{"formula": "HfNi4Al3", "sg": "P4/mmm, No. 123", "xc": "DFT (PBEsol)", "computed electronic band gap [eV]": 0.0}
{"formula": "alpha-cristobalite SiO2", "experimental value": "SiO2 (phase not stated): band gap 9.0 eV (300 K)", "xc": "DD-r2SCANH", "computed electronic band gap [eV]": 10.5}
{"formula": "GeNb3C3Sn", "sg": "Amm2", "xc": "DFT (r2SCAN)", "computed electronic band gap [eV]": 0.0}
{"formula": "InGa2P3", "sg": "P3m1, No. 156", "case": "under biaxial strain of -1.6% in the (0001) plane", "xc": "DD-PBE0", "computed electronic band gap [eV]": 1.6}
{"formula": "Li2PdO3", "sg": "C2/m, No. 12", "experimental value": "band gap 2.29 eV (UV-vis diffuse reflectance)", "xc": "hybrid DFT (HSE06)", "computed electronic band gap [eV]": 3.2}
{"formula": "Al2TeSeAt2", "sg": "P-1, No. 2", "xc": "HSE06+D3(BJ)", "computed electronic band gap [eV]": 1.9}
{"formula": "TaV3Ge2C2", "sg": "P3m1, No. 156", "xc": "HISS", "computed electronic band gap [eV]": 0.0}
{"formula": "PNO2F6", "sg": "Cmmm", "case": "at 1.5 GPa", "xc": "rVV10", "computed electronic band gap [eV]": 3.0}
{"formula": "Cd3ZnSeTe3", "sg": "R3m", "case": "-2.25% biaxial strain in the (10-10) plane, other dimensions held", "xc": "r2SCAN-L", "computed electronic band gap [eV]": 0.8}
{"formula": "RbAg2H2F", "sg": "I4/mmm, No. 139", "xc": "hybrid DFT (HSE06)", "computed electronic band gap [eV]": 2.2}
{"formula": "MoZn2Ga", "sg": "P4/mmm, No. 123", "xc": "PBEsol+DMFT", "computed electronic band gap [eV]": 0.0}
{"formula": "HfV2PtS8", "sg": "C2/m, No. 12", "case": "at the lattice parameters of HfSn2PtS8", "xc": "DFT (LDA)", "computed electronic band gap [eV]": 0.0}
{"formula": "Na2LiTlI4", "sg": "Cmmm, No. 65", "case": "under biaxial strain of +1% in the (010) plane", "xc": "hybrid DFT (HSE06)", "computed electronic band gap [eV]": 3.6}
{"formula": "YPt6Sb", "sg": "P4/mmm, No. 123", "xc": "hybrid DFT (HSE06)", "computed electronic band gap [eV]": 0.0}
{"formula": "Mg2ZnO3", "sg": "P-6m2, No. 187", "case": "under biaxial strain of +2% in the (0001) plane", "xc": "evGW@r2SCAN", "computed electronic band gap [eV]": 4.7}
{"formula": "ZrCuGe", "sg": "P63/mmc", "xc": "HISS", "computed electronic band gap [eV]": 0.0}
{"formula": "ordered Sn0.125Si0.875", "sg": "P3m1, No. 156", "xc": "hybrid DFT (HSE06)", "remark": "doubtful", "computed electronic band gap [eV]": 0.3}
{"formula": "Y2GeMoO8", "sg": "I-4", "xc": "hybrid DFT (HSE06)", "computed electronic band gap [eV]": 4.0}
{"formula": "Sc2Zn", "sg": "Cmcm, No. 63", "xc": "hybrid DFT (HSE06)", "computed electronic band gap [eV]": 0.0}
{"formula": "MgCu3B", "sg": "Amm2, No. 38", "xc": "hybrid DFT (HSE06)", "computed electronic band gap [eV]": 0.0}
{"formula": "Na2LiOCl", "sg": "P4/mmm", "xc": "HSE12s", "computed electronic band gap [eV]": 4.8}
{"formula": "GeSi5", "sg": "Imm2, No. 44", "case": "at 4 GPa", "xc": "HSE12s", "computed electronic band gap [eV]": 1.0}
{"formula": "Cu2ZnSnSeSTe2", "sg": "Cm, No. 8", "xc": "hybrid DFT (HSE06)", "remark": "doubtful", "computed electronic band gap [eV]": 0.5}
{"formula": "CsTaOBr4", "sg": "C2, No. 5", "xc": "B3PW91", "computed electronic band gap [eV]": 3.7}
{"formula": "Fe2GaB2", "sg": "Cmmm, No. 65", "xc": "hybrid DFT (HSE06)", "computed electronic band gap [eV]": 0.0}
{"formula": "MgTiCu2", "sg": "P4/mmm, No. 123", "xc": "HSE03", "computed electronic band gap [eV]": 0.0}
{"formula": "CsRbIBr", "sg": "Imm2", "xc": "r2SCAN+D3(BJ)", "computed electronic band gap [eV]": 4.2}
{"formula": "BaAuGa2Al", "sg": "I-4m2, No. 119", "xc": "DFT (LDA)", "computed electronic band gap [eV]": 0.0}
{"formula": "Rb2ZnGeSe4", "sg": "I-42m, No. 121", "xc": "optB86b-vdW", "computed electronic band gap [eV]": 1.5}
{"formula": "ordered Ta0.25Nb0.75S2", "sg": "R3m, No. 160", "xc": "PBEsol+SOC", "computed electronic band gap [eV]": 0.0}
{"formula": "InHOSe", "sg": "P21/m", "xc": "DFT (r2SCAN)", "computed electronic band gap [eV]": 1.3}
{"formula": "LiIn3Sb2Te2", "sg": "P-4m2, No. 115", "xc": "HLE17", "computed electronic band gap [eV]": 0.4}